Mg4SnTe5 (Immm) by GGA-PBEsol (remark: without LO-TO splitting) → top optical phonon 231 cm-1
NiAs-type MgSe (P63/mmc) by DFT-LDA (remark: without LO-TO splitting) → top optical phonon 376 cm-1
Au-Pd compound AuPd (No. 141), lattice fixed to that of AuCu by r²SCAN (remark: without LO-TO splitting) → top optical phonon 224 cm-1
Ti-Al compound TiAl (No. 227) by r²SCAN (remark: without LO-TO splitting) → top optical phonon 291 cm-1
corundum-type In2S3, pressure: 4 GPa by GGA-PBEsol (remark: without LO-TO splitting) → top optical phonon 362 cm-1; vs experiment: In2S3 (tetragonal defect spinel, I41/amd) at ambient pressure: highest zone-centre phonon 367 cm⁻¹ (Raman scattering)
barium strontium oxide BaSr2O3 (No. 164) by r²SCAN (remark: without LO-TO splitting) → top optical phonon 433 cm-1
Y2WN4 (Fddd), on the lattice of La2WN4 by r2SCAN+D3(BJ) (remark: without LO-TO splitting) → top optical phonon 877 cm-1
cesium lithium gold fluoride Cs2LiAuF6 (No. 139), sheared by +4.5% between the [110] and [001] axes by r²SCAN (remark: without LO-TO splitting) → top optical phonon 596 cm-1
La-Rh-Ag compound La2Rh2Ag (No. 10), +2.4% (001) biaxial strain, out-of-plane dimension fixed by r²SCAN (remark: without LO-TO splitting) → top optical phonon 153 cm-1
lithium tantalum fluoride LiTaF6 (No. 225), lattice fixed to that of LiVF6 by r²SCAN (remark: without LO-TO splitting) → top optical phonon 763 cm-1
Hf-Ti-Pd compound Hf3TiPd2 (No. 99) by r²SCAN (remark: without LO-TO splitting) → top optical phonon 257 cm-1
hafnium lead oxide HfPbO4 (No. 65) by PET-OMAD-S (machine-learned potential) (remark: without LO-TO splitting) → top optical phonon 696 cm-1
SrBeSbH (P3m1), +3% uniaxial strain along [0001] by HSE (remark: without LO-TO splitting) → top optical phonon 1470 cm-1
Rh-Pt compound Rh5Pt (No. 123) by PET-OMAD-S (machine-learned potential) (remark: without LO-TO splitting) → top optical phonon 232 cm-1
AlGaF6 (R-3) by GGA-PBEsol (remark: without LO-TO splitting) → top optical phonon 662 cm-1
Al2SeS (No. 160) by PET-OMAD-S (machine-learned potential) (remark: without LO-TO splitting) → top optical phonon 395 cm-1
PbK2GeBr6 (No. 146), pressure: 3 GPa by PET-MAD-S 1.6 (machine-learned potential) (remark: doubtful; without LO-TO splitting) → top optical phonon 182 cm-1
SnGeS4 (No. 82), (100)-plane biaxial strain: +1.5% by PET-OMAD-S (machine-learned potential) (remark: without LO-TO splitting) → top optical phonon 380 cm-1
RbCl2F (No. 123) by r²SCAN (remark: without LO-TO splitting) → top optical phonon 447 cm-1
NiPt3Cu8 (P-3m1) by GGA-PBEsol (remark: without LO-TO splitting) → top optical phonon 256 cm-1
palladium nickel silicide PdNiSi (No. 131) by r²SCAN (remark: without LO-TO splitting) → top optical phonon 402 cm-1
Al3N2P (Imm2), -1.6% biaxial strain in the (001) plane by GGA-PBEsol (remark: without LO-TO splitting) → top optical phonon 660 cm-1
TiNi2 (Cmcm), -1% uniaxial strain along [010] by GGA-PBEsol (remark: without LO-TO splitting) → top optical phonon 291 cm-1
Sc3YO (Pm-3m), at 0.5 GPa by GGA-PBEsol (remark: without LO-TO splitting) → top optical phonon 272 cm-1